r2SCAN meta-GGA run on Tl-2212 (Ba₂CaCu₂Tl₂O₈) finished: volume = 15 Å³/atom; vs experiment: volume 14.52 Å³/atom (diffraction)
HISS run on barium palladium nickel antimonide Ba₂PdNiSb₂ [#187] finished: volume = 29 Å³/atom
r2SCAN meta-GGA run on IrRuNi₄Al₆ intermetallic [#107] finished: volume = 12 Å³/atom
PET-OMAD-S (machine-learned potential) run on Ca₂MgTl₄Al₂ intermetallic [#2], P-1 order with 33% unlike pairs finished: volume = 25 Å³/atom
PBE0 run on Hg₅ZnSTe₅ [#156] finished: volume = 33 Å³/atom
SevenNet-0 (machine-learned potential) run on CaZn2O3 [Immm] finished: volume = 12 Å³/atom
r2SCAN meta-GGA run on barium calcium copper oxide BaCaCu₄O₆ [#11] finished: volume = 14 Å³/atom
GGA-PBEsol run on LaSH [#187], at 6 GPa finished: volume = 17 Å³/atom
r2SCAN meta-GGA run on MgAlInS₂Te₂ [#5] finished: volume = 29 Å³/atom
SG4 run on Ir₄CuAl₃ intermetallic [#47] finished: volume = 13 Å³/atom
GGA-PBEsol run on strontium scandium sulfide SrScS₂ [#74], C2/m order finished: volume = 21 Å³/atom
PET-MAD-S 1.6 (machine-learned potential) run on Ag3AsS4 [Pmn21] finished: volume = 22 Å³/atom; vs experiment: volume 22.33 Å³/atom (diffraction)
GGA-PBEsol run on TaNbW₆ intermetallic [#65] (remark: doubtful: it relaxed to a cell whose proportions differ from the given one's by over 8%) finished: volume = 16 Å³/atom
HSE06 hybrid DFT run on TaMo₆ intermetallic [#166] finished: volume = 16 Å³/atom
vdW-DF-C09 run on Ge₂Ga₂S₅ [#164] finished: volume = 19 Å³/atom
SevenNet-0 (machine-learned potential) run on Ti₃Ni₄Ge₂Si₂ [#71], -2% biaxial strain in the (001) plane finished: volume = 13 Å³/atom
r²SCAN+D3(BJ) run on C5H4N2O2 [P21/m] finished: volume = 10 Å³/atom; vs experiment: volume 10.17 Å³/atom (293 K, diffraction)
PET-MAD-S 1.6 (machine-learned potential) run on Ga2SeSTe [Cc] finished: volume = 27 Å³/atom
GGA-PBEsol run on InGa₃Sb₃As₇ [#160] finished: volume = 27 Å³/atom
DFT-LDA run on GeS₂ [#122], +1% biaxial strain in the (100) plane finished: volume = 22 Å³/atom; vs experiment: unstrained GeS2 (I-42d): volume 22.88 Å³/atom (diffraction)
HSE06 hybrid DFT run on magnesium cadmium sulfide MgCd₆S₇ [#160] finished: volume = 25 Å³/atom
GGA-PBEsol run on CoNi₆Cu₅ intermetallic [#71] finished: volume = 11 Å³/atom
GGA-PBEsol run on CoPtCu₅ intermetallic [#160], -2.4% biaxial strain in the (0001) plane finished: volume = 12 Å³/atom
r²SCAN+rVV10 run on niobium tin platinum telluride NbSnPtTe₆ [#146], +2% biaxial strain in the (0001) plane finished: volume = 30 Å³/atom
BEEF-vdW run on TaAu₂ intermetallic [#71] finished: volume = 18 Å³/atom
GGA-PBEsol run on BaCdBiBr [P4/nmm] finished: volume = 31 Å³/atom
GGA-PBEsol run on In₂AlPAs₂ [#6] finished: volume = 25 Å³/atom
rev-vdW-DF2 run on Mo₂SSe₃ [#8], at 1.5 GPa finished: volume = 20 Å³/atom
optPBE-vdW run on tantalum arsenide TaAs [#109], -1% uniaxial strain along [100] finished: volume = 18 Å³/atom
GGA-PBEsol run on Y4CSn2 [I4/mmm] finished: volume = 25 Å³/atom
r²SCAN+rVV10 run on Cr₂MoCo₅ intermetallic [#65] finished: volume = 11 Å³/atom
GGA-PBEsol run on Lu₂Cu₂SrPbS₆ [#38], +1.5% uniaxial strain along [100] finished: volume = 20 Å³/atom